Computed values

| Formula | Space group | Method | Remark | Formation energy from the elements [eV atom⁻¹] | measured |
|---|---|---|---|---|---|
| ZnPbTe2 | R-3m, rhombohedral | DFT (PBE) | - | -0.26 | - |
| ordered GeS0.5Te0.25Se0.25 | Pm, monoclinic | rVV10 | - | -0.28 | - |
| MgGaCH | P4/mmm | DFT (PBE) | - | 0.53 | - |
| CdGe2SiS5 | Cm, monoclinic | PET-OMat-S (machine-learned potential) | - | -0.28 | - |
| HfGeN2 | P4/mmm, tetragonal | optB88-vdW | - | -0.86 | - |
| MoTiTe4 | P-3m1, trigonal | rev-vdW-DF2 | - | -0.42 | - |
| tetragonal cesium tin triiodide | - | PET-OMat-S (machine-learned potential) | - | -1.08 | - |
| cubic Laves phase Co2Zr | - | PET-OMat-S (machine-learned potential) | - | -0.33 | formation enthalpy = -107 kJ/mol (298 K, direct synthesis calorimetry) |
| CdSnO2 | P21/m, monoclinic | MACE-MPA-0 (machine-learned potential) | doubtful: it includes the strain energy of another functional's geometry | -1.23 | - |
| TaInLaKO6 | P4mm, tetragonal | DFT (PBE) | - | -2.56 | - |
| Fe17Th2 | R-3m, rhombohedral | DFT (PBEsol) | - | -0.01 | - |
| lithium tantalate | R-3c, rhombohedral | MACE-MPA-0 (machine-learned potential) | - | -2.86 | LiTaO3 (hexagonal, R3c): formation enthalpy = -1419.2 kJ/mol, or -2.9418 eV/atom (298 K) |
| BeCdSeTe | Pmm2, orthorhombic | PET-OMat-S (machine-learned potential) | - | -0.48 | - |
| Ti3GeO8 | Immm, orthorhombic | DFT (PBE) | - | -2.66 | - |
| Ba3TaHf2O9 | P4/mmm | r2SCAN meta-GGA | - | -3.47 | - |
| rock-salt boron nitride | - | rVV10 | - | 0.59 | BN (hexagonal, P63/mmc): formation enthalpy = -254.4 kJ/mol (298 K) |
| GeSi5C5Sn | Cm, monoclinic | DFT (PBE) | doubtful: it includes the strain energy of another functional's geometry | 0.25 | - |
| Pt3VSe8 | P2/m, monoclinic | DFT-LDA | doubtful: it includes the strain energy of another functional's geometry | -0.42 | - |
| CoPdSi2 | P4mm | PET-OMat-S (machine-learned potential) | - | -0.43 | - |
| ordered Sn0.5Si0.5O2 | Cmmm, orthorhombic | SevenNet-0 (machine-learned potential) | - | -2.04 | - |
| corundum-type In2O3 | R-3c | r2SCAN meta-GGA | - | -1.86 | formation enthalpy = -925.92 kJ/mol (α, 298 K) |
| Ta3VSi4 | Pmmm, orthorhombic | DFT-LDA | doubtful: it includes the strain energy of another functional's geometry | -0.29 | - |
| Nb2MoWFe8 | P3m1 | DFT (PBEsol) | doubtful | -0.14 | - |
| Cu2Pt7Co3Fe2 | P4mm, tetragonal | DFT (PBEsol) | - | -0.14 | - |
| WNbSi4 | F222, orthorhombic | DFT (PBEsol) | - | -0.47 | - |
| Pb3GeS2Te2 | P4/mmm, tetragonal | DFT (PBE) | - | -0.29 | - |
| Si2GeO6 | C2, monoclinic | RPBE | - | -2.16 | - |
| Zr3TaSi8 | C222 | PET-OMat-S (machine-learned potential) | - | -0.52 | - |
| Co8WTi3 | R3m, rhombohedral | MS2 | doubtful: it includes the strain energy of another functional's geometry | -0.23 | - |
| Sr2NdMn3O9 | C2/c | PBE+U | - | -2.66 | - |
| Ga3AlAs3Bi | Amm2, orthorhombic | DFT-LDA | doubtful: it includes the strain energy of another functional's geometry | -0.21 | - |
| ordered ReMoS1.5Te2.5 | Pm, monoclinic | PBE+D3(BJ) | - | -0.32 | - |